formula	symmetry	system	functional	result	expt.
CrMoO4	Cm	-	r2SCAN+U	formation energy -2.2 eV per atom	-
rhombohedral Li3AlF6	R3	-	DFT (r2SCAN)	density 2.93 g/cm³; cohesive energy 4.83 eV/atom	-
alpha-NbO(PO4)	-	-	hybrid DFT (HSE06)	computed band gap 5.0 eV	-
hexagonal HoRhSn	P-62m	-	DFT-PBE	density 10.18 g/cm³; energy above competing phases -97 meV/atom; states at Fermi level 0.66 per eV per atom	-
orthorhombic CeMgW2B8	Amm2	-	DFT (r2SCAN)	volume 10 Å³ per atom	-
Fe3PdB	Pm-3m	-	DFT (r2SCAN)	density 7.85 g/cm³; energy above competing phases 319 meV/atom; cohesive energy 4.73 eV/atom; states at Fermi level 0.70 per eV per atom	-
hemimorphite (Zn4Si2O7(OH)2·H2O)	-	-	r2SCAN+rVV10	volume 11 Å³ per atom	volume 11.53 Å³/atom (diffraction)
tetragonal Ti4CrBeTe2	I4/mcm	-	DFT (r2SCAN)	density 6.34 g/cm³; energy above competing phases 135 meV/atom; cohesive energy 4.17 eV/atom; states at Fermi level 0.66 per eV per atom	-
orthorhombic CrGe2O6	Pmn21	-	r2SCAN+U	formation energy -2.0 eV per atom	-
V2CrB6	P6/mmm	no spin	DFT (r2SCAN)	volume 8 Å³ per atom	-
tetragonal HgPt(CN)2	I4/mmm	-	r2SCAN+rVV10	volume 16 Å³ per atom	-
rhombohedral CdPoO3	R3c	-	r2SCAN+rVV10	density 8.39 g/cm³; energy above competing phases 28 meV/atom; cohesive energy 3.67 eV/atom	-
MnFeF8	Imm2	element: Li	r2SCAN+U	computed band gap once filled with Li 2.50 eV	-
tetragonal AlSi2As	I-42d	-	r2SCAN+rVV10	volume 22 Å³ per atom	-
Cs2CoO3	C2/m	-	DFT (r2SCAN)	largest atomic moment 2.72 μB; magnetisation 0.00 T; lead of parallel spins over the best other order -145 meV per magnetic atom	-
GdB9	Pm-3m	-	DFT (r2SCAN)	largest atomic moment 6.71 μB; magnetisation 0.00 T; size of the spin polarisation at Fermi level 0.0 %; lead of parallel spins over the best other order -56 meV per magnetic atom	-
TiBrF3	P4/mmm	-	r2SCAN+rVV10	formation energy -3.0 eV per atom	-
Ta2WOs3Si3	Ima2	-	DFT-PBE	density 15.03 g/cm³; energy above competing phases 85 meV/atom; cohesive energy 7.43 eV/atom; states at Fermi level 0.73 per eV per atom	-
orthorhombic LaAgAl	Pnma	-	DFT (r2SCAN)	formation energy -0.4 eV per atom	-
orthorhombic RbAgScF6	Imma	-	r2SCAN+rVV10	volume 17 Å³ per atom	-
triclinic Li2(IO3)2(O2)	P1	-	DFT (r2SCAN)	formation energy -0.8 eV per atom	-
tetragonal YCoC	P42/mmc	-	DFT (r2SCAN)	density 5.79 g/cm³; energy above competing phases -43 meV/atom; cohesive energy 5.86 eV/atom; states at Fermi level 0.24 per eV per atom	-
tetragonal NaBaNbO4	I-4	-	DFT-PBE	formation energy -2.6 eV per atom	-
rhombohedral Mg2In3Br11	R-3m	-	DFT (r2SCAN)	computed least direct gap 2.39 eV	-
triclinic NiVO(OH)4·H2O	P1	-	r2SCAN+U+rVV10	magnetic moment 0.0 μB per atom	-
cubic perovskite CsSrF3	-	-	DFT-PBE	formation energy -3.4 eV per atom	-
FeCrNb2O8	P2	-	r2SCAN+U	magnetic moment 0.0 μB per atom	-
Ho2ReIrB4	Pmn21	-	DFT-PBE	formation energy -0.6 eV per atom	-
monoclinic Ca2CrRuO6	P21/m	-	DFT (r2SCAN)	volume 11 Å³ per atom	-
orthorhombic KTh2Te6	Amm2	-	r2SCAN+rVV10	density 6.57 g/cm³; energy above competing phases -33 meV/atom; cohesive energy 4.49 eV/atom; states at Fermi level 0.09 per eV per atom	-
orthorhombic NiGe	Pnma	-	r2SCAN+rVV10	volume 13 Å³ per atom	volume 13.40 Å³/atom (diffraction)
monoclinic Bi2FeAlO6	C2/m	-	r2SCAN+U	formation energy -1.9 eV per atom	-